TiW3N4 [Imm2, #44], V_W⁰ defect (site 1 of 2), relative to the pure elements, supercell of 32 atoms by DFT (r2SCAN) -> defect formation energy -0.98 eV
CsAg3Br6 [P1, #1], V_Br⁰ defect (site 6 of 6), 30-atom simulation cell by hybrid DFT (HSE06) (remark: doubtful: a missing or small moment may come from starting with too little spin, or none) -> computed gap between filled and empty levels 0.000 eV
LaZrAs [P4/nmm, #129], V_As⁰ defect, 24-atom simulation cell by DFT (r2SCAN) -> mean outward shift of the defect site's first shell of neighbours 0.009 Å, largest shift of a host atom 0.057 Å
NbWV2O8 [Cm, #8], N_O defect (site 4 of 8), 1/24 substitution by hybrid DFT (HSE06) -> density of states within about 0.4 eV of the Fermi level 0.082 states/eV per atom, spin polarisation near the Fermi level 69.57 %, net spin moment of the cell 14 μB, largest spin moment on one atom 1.880 μB
BiCrF6 [R-3, #148] by DD-PBE0 -> computed widest gap near the Fermi level 6.584 eV, computed gap between filled and empty levels 6.584 eV, largest spin moment on one atom 2.595 μB
ScIn3Ti2Zn2N2 [Fmmm] by PET-OMat-S (machine-learned potential) -> volume 17.7 Å³/atom
Ba2Cu3O4Br2 [Fmmm, #69], Ga_Cu defect (site 1 of 2), 1/9 substitution by SOGGA -> density of states within about 0.4 eV of the Fermi level 0.183 states/eV per atom, spin polarisation near the Fermi level 21.69 %, net spin moment of the cell 1.731 μB, largest spin moment on one atom 0.480 μB
BaRhBiO6 [P312, #149], O_i⁰ defect, relative to the pure elements, supercell of 27 atoms by hybrid DFT (HSE06) (remark: doubtful: it includes the strain energy of another functional's geometry) -> defect formation energy 0.72 eV
NaCuCdS2 [P3m1, #156] by optPBE-vdW -> computed gap between filled and empty levels 0.077 eV
Rh2Pd7 [P-31m, #162], Rh_Pd⁰ defect (next to 6 Pd and 6 Rh), supercell of 27 atoms, under palladium-rich conditions by PET-OMAD-S (machine-learned potential) -> defect formation energy -0.14 eV
CsH2N [P21/m], (010) surface, 10.4 Å film by DFT-PBEsol -> computed smallest direct gap 1.843 eV
MgZnGe3O8 [Cm, #8], Mg_i⁰ defect, relative to the pure elements, supercell of 26 atoms by DFT-PBEsol (remark: doubtful: a reported test of magnetic order or of stability may not show what is said of it) -> defect formation energy 0.51 eV
Ba2La2CoTe2O12 [R-3, #148] by hybrid DFT (HSE06) -> elastic constant C44 46.16 GPa, largest spin moment on one atom 2.709 μB, Poisson's ratio (Hill average) 0.290, longitudinal speed of sound in a polycrystal 5.045 km/s, transverse speed of sound in a polycrystal 2.745 km/s, elastic Debye temperature 380.4 K; vs experimental value: ordered moment = 0.63 μB (for Co, 1.6 K, powder neutron diffraction)
CoNi2Ga6 [P-3m1], (10-10) surface, 3.5 Å film by MACE-MPA-0 (machine-learned potential) -> surface energy 1.15 J/m2
(110) Hf2FeIn surface [P4/mmm, #123], 4.3 Å thin film by hybrid DFT (HSE06) -> density of states within about 0.2 eV of the Fermi level 0.659 states/eV per atom
HfTi4C5 [R-3m] by r2SCAN+SOC -> density of states within about 0.4 eV of the Fermi level 0.139 states/eV per atom
Rb2TiCl4Br2 [I4/mmm, #139] by SevenNet-0+D3(BJ) (machine-learned potential) -> energy of formation -1.93 eV/atom
HfRhSi [Pnma, #62], V_Rh⁰ defect, 24-atom simulation cell by DFT (r2SCAN) -> density of states within about 0.4 eV of the Fermi level 0.585 states/eV per atom
TaNb4W5 [P4/mmm], neutral W vacancy (site 1 of 3), 40-atom cell, from the pure elements by DFT-PBEsol -> defect formation energy 3.10 eV
Mg2Cd3ZnSe6 [Cm, #8], V_Mg⁰ defect (site 2 of 2), 36-atom simulation cell by DFT (r2SCAN) (remark: doubtful: the moment doesn't fit the electron count, so bands are partly filled on this k-mesh) -> net spin moment of the cell 1.496 μB, largest spin moment on one atom 0.207 μB
HfTa2NbC4 [Pmm2, #25], Ti_Ta defect (site 2 of 2), 1/8 substitution by DFT (r2SCAN) -> density of states within about 0.4 eV of the Fermi level 0.302 states/eV per atom
(100) Ca2MoO5 surface [C2, #5], 8.6 Å thin film by LAK (remark: doubtful: it includes the strain energy of another functional's geometry) -> surface energy 1.13 J/m2
ordered Ta0.2Nb0.8Mo [P4/mmm, #123] by DFT-PBEsol -> volume 16.3 Å³/atom
KCl3 [P-1], (001) surface, 15.2 Å film by DFT (r2SCAN) -> computed band gap 2.75 eV